Simulation summary

Formula, Space group, System, Theory, Remark, Result, experiment
LaZnSi, I4_1md, "(110) surface plane, 4.5 Å slab", r2SCAN+SOC, doubtful: it includes the strain energy of another functional's geometry, surface energy γ 1.2 J m⁻², -
LiScAuAl, F-43m, "(110) surface plane, 4.5 Å slab", PET-OMat-S (machine-learned potential), -, surface energy γ 1.1 J m⁻², -
Pb3SSeTe, P21/m, "(110) surface, 7.7 Å film", sX-LDA, -, EA 3.6 eV, -
Ti2PdAl8, P4/mmm, "Hf substituting for Ti, 1 in 8", r2SCAN, -, electronic DOS in a window of about ±0.4 eV centered on the Fermi energy 0.440 states/eV per atom, -
PdAu3Sn6, P2_1/c, "(001) surface plane, 19.2 Å slab", HSE06, -, computed bandgap 0.0 eV, -
ordered PtS0.75SeTe0.25, Cm, "neutral Pt_S defect (site 3 of 3), 24-atom simulation cell", rVV10, doubtful: it relaxed to a cell whose proportions differ from the given one's by over 8%, electronic DOS in a window of about ±0.4 eV centered on the Fermi energy 0.246 states/eV per atom, -
La2GeI2, R-3m, "free-standing 2D crystal, 2 layers thick", HISS, -, computed Eg (direct) 0.943 eV; mh* (harmonic average over directions) 0.599 m_0, -
SrGeN2, I-42d, "(110) surface plane, 6.0 Å slab", HSE06, -, ionisation energy 4.5 eV, -
SiO2 (silicon dioxide), I-42d, "Cd_Si defect, 1 out of 16", SevenNet-0 (machine-learned potential), -, energy of substitution 10.0 eV, -
TiRuRhAl, F-43m, "(110) surface plane, 10.6 Å slab", optB88-vdW, doubtful: it includes the strain energy of another functional's geometry, surface energy γ 2.5 J m⁻², -
MoPt2, Immm, "(110) surface plane, 11.3 Å slab", r2SCAN, -, avg. NN distance rNN 2.674 Å; extent of the slab's atomic coordinates along the surface normal 9.056 Å; minimum interatomic distance 2.600 Å, -
Sn2Ge2STe3, R3m, "Sb substituting for Sn (3-fold site), 1 in 8", PBEsol, -, energy of substitution 1.1 eV, -
Ca2PtAs2, -, "(001) thin film, ~10 Å thick, indexed on the ordered crystal's axes, outermost As replaced by P", PBEsol, -, WF 4.1 eV, -
CaMg3Cu3, P6_3/m, "(0001) surface plane, 6.3 Å slab", HSE06, -, computed bandgap 0.0 eV, -
CsCaI3 (cesium calcium iodide), R-3c, "Cl_I defect, 1 out of 18", HSE06, "doubtful: the cells may differ in a second way, such as a distortion that only some of them made, so their differences needn't come from the stated change", computed largest energy gap near the Fermi level 4.929 eV; computed energy of the lowest unoccupied state relative to the highest occupied state 4.929 eV, -
Ga2SnI6, R3, "free-standing 2D crystal, 1L", rVV10, -, mh* (harmonic average over directions) 1.607 m_0, -
V3B4, Immm, "(010) surface, 4.5 Å film", PBEsol+DMFT, -, computed bandgap 0.0 eV, -
ordered Sn0.5Ge6.5C, Cm, "neutral V_C defect (site 1 of 2), 48-atom simulation cell", HSE06, -, electronic DOS in a window of about ±0.4 eV centered on the Fermi energy 0.137 states/eV per atom, -
SrSi2, P4332, "Al substituting for Si, 1 in 16", r2SCAN, -, "a-axis lattice constant 6.564 Å; ⟨dNN⟩ (dopant site, 3-fold coordination) 2.457 Å; change in cell volume per atom 0.920 %", -
KNa2LaCl6, R3, "Mg_Na defect (site 1 of 2), 1 out of 6", TASK, -, net spin magnetic moment per cell 0.937 μ_B; maximum atom-resolved spin moment 0.466 μ_B, -
YHfCu4, P4/mmm, -, HSE06, doubtful: it includes the strain energy of another functional's geometry, enthalpy of formation -0.1 eV/atom, -
stannite Cu2HgSnS4, -, "Ni_Cu defect, 1 out of 8", HSE06, -, computed largest energy gap near the Fermi level 0.490 eV; computed energy of the lowest unoccupied state relative to the highest occupied state 0.490 eV; net spin magnetic moment per cell 1.002 μ_B; maximum atom-resolved spin moment 0.937 μ_B, "undoped Cu2HgSnS4 (I-42m): band gap 0.83 eV (powder, UV/Vis/NIR diffuse reflectance)"
Au2CuSn3, Cmcm, "Pt_Au defect, dopant: Pt, 25%", PBEsol, -, electronic DOS in a window of about ±0.4 eV centered on the Fermi energy 0.380 states/eV per atom, -
rhombohedral perovskite LaCuO3, -, "Na_Cu defect, 1 out of 8", PET-OMat-S (machine-learned potential), -, energy of substitution -0.1 eV, -
RhCo, I4_1/amd, -, LDA, -, electronic DOS in a window of about ±0.2 eV centered on the Fermi energy 1.645 states/eV per atom; mean carrier speed at the Fermi energy 3.011 10⁵ m/s; spin polarization around the Fermi energy -0.89 %; maximum atom-resolved spin moment 1.115 μ_B, -
Ru5Rh, P-6m2, "(11-20) surface plane, 5.4 Å slab", HSE06, -, computed bandgap 0.0 eV, -
Ta15Ru, Pm-3m, "neutral V_Ta defect (site 3 of 4), in the ruthenium-rich limit, using a cell of 32 atoms", HSE06, doubtful: it includes the strain energy of another functional's geometry, formation enthalpy 3.5 eV, -
ReCl2Br2, Immm, "neutral Br_i defect, relative to the pure elements, supercell of 30 atoms", r2SCAN+D3(BJ), -, formation enthalpy 2.2 eV, -
CuPSe, Pnma, "(001) surface plane, 5.4 Å slab", r2SCAN, -, computed bandgap 0.0 eV, -
Zr2Ti2CrN5, R3m, "neutral Zr_Cr defect, 40-atom simulation cell", r2SCAN, -, mean outward NN displacement Δr around the defect 0.084 Å; maximum host-atom displacement 0.104 Å, -
MgAuF5, P-1, "Fe_Mg defect, 1 out of 4", PBEsol+U, -, net spin magnetic moment per cell 4 μ_B; maximum atom-resolved spin moment 4.259 μ_B, -
W2B (ditungsten boride), I4/mcm, "As_W defect, 1 out of 16", LDA, doubtful: it includes the strain energy of another functional's geometry, energy of substitution 2.5 eV, -